orthorhombic CaNiAl4 (#63), (010) surface plane, NSP calculation; DFT (r2SCAN); work function: 4.1 eV
CaSiO3 (P21/c); DFT (r2SCAN); shear modulus: 48 GPa; Young's modulus: 124 GPa
cubic PbPo (lead polonide) (#225); a search for surface states (r2SCAN+rVV10); calculated reach of empty surface states into the gap: 0.00 eV; calculated reach of filled surface states into the gap: 0.10 eV; calculated part of the gap that surface states fill: 0.10 eV
orthorhombic ErNiSi2 (#63); DFT (r2SCAN); density: 7.43 g/cm³; energy above competing phases: -28 meV/atom; states at Fermi level: 0.33 per eV per atom
tetragonal MgBeSn2P4 (#82); r2SCAN+rVV10; density: 3.70 g/cm³; energy above competing phases: 27 meV/atom; cohesive energy: 3.68 eV/atom
cubic ordered Mg0.75Cd0.25Te (#215), (100) surface plane; the study of adsorption in HSE06 (starting from r2SCAN+rVV10's structures); adsorption energy of CO by HSE06: -0.24 eV
monoclinic Hf8C2N3 (#12); DFT (r2SCAN); volume: 15 Å³ per atom
trigonal FeCoSi (#164); DFT (r2SCAN); spin polarisation of the current, negative for the minority spin: 100 %; lowest plasma frequency of any direction: 3.75 eV; highest plasma frequency of any direction: 5.13 eV; resistivity times mean free path: 15.0 10⁻¹⁶ Ω m²; resistivity times mean free path, along the best axis: 13.0 10⁻¹⁶ Ω m²; resistivity times mean free path, along the worst axis: 21.8 10⁻¹⁶ Ω m²
monoclinic Li2Zn2W2O9 (#14), NSP calculation; DFT (r2SCAN); density: 6.88 g/cm³; cohesive energy: 5.34 eV/atom
monoclinic Pb5Bi4 (#11); HSE06 with spin-orbit coupling; calculated band gap: 0.0 eV
monoclinic HgS2O7 (#14), (11-1) surface plane; DFT (r2SCAN); surface energy: 0.3 J/m²
PtAsP (P213); hybrid DFT (HSE06); calculated band gap: 1.1 eV
CuGeAsS (Cc), (11-1) surface; DFT (r2SCAN); surface energy: 0.5 J/m²
tetragonal AgHg2InSe4 (#121), (001) surface plane; r2SCAN+rVV10; ionization potential: 5.5 eV
orthorhombic K2O2 (potassium peroxide) (#64); DFT (r2SCAN); volume: 19 Å³ per atom [observed: volume 19.10 Å³/atom (diffraction)]
NdBi (Fm-3m), ion: Bi, by: vacancy, directions: 1; r2SCAN+rVV10 (on a learned potential's structures, which DFT didn't relax again where its forces were small, with any size correction from that potential's own relaxations); migration barrier for Bi by vacancies along the easiest path: 2.73 eV
monoclinic Lu2MoO6 (#15); hybrid DFT (HSE06); calculated least direct gap: 3.46 eV; density: 8.14 g/cm³; energy above competing phases: 19 meV/atom
SrZrO3 (Pnma); G₀W₀@r2SCAN (with r2SCAN's spin-orbit coupling added); calculated least direct gap by G0W0 with spin-orbit coupling: 5.93 eV; calculated excess of the least direct gap over the band gap by G0W0 with spin-orbit coupling: 0.03 eV
triclinic Bi(N3)3 (bismuth triazide) (#2); hybrid DFT (HSE06); calculated least direct gap: 3.06 eV
orthorhombic NbNiP (#62), (210) surface plane; PET-MAD, on structures that it relaxed and DFT didn't (remark: on (210), with the saddle 0.01 eV below the gas); barrier to splitting gaseous H2 by a learned potential, which relaxed the structures: 0.00 eV
trigonal CsRb2Sb2Cl9 (#164); r2SCAN+rVV10; share of the equilibrium shape on {0001}: 26.8 %
tetragonal Pd8Ag (#139), (301) surface plane; DFT (r2SCAN); work function: 5.1 eV
titanite-type CaSi2O5 (#15); r2SCAN+rVV10; net moment: 0.0 μB per atom
rhombohedral Li8TaNb7O24 (#146); DFT (r2SCAN); volume: 11 Å³ per atom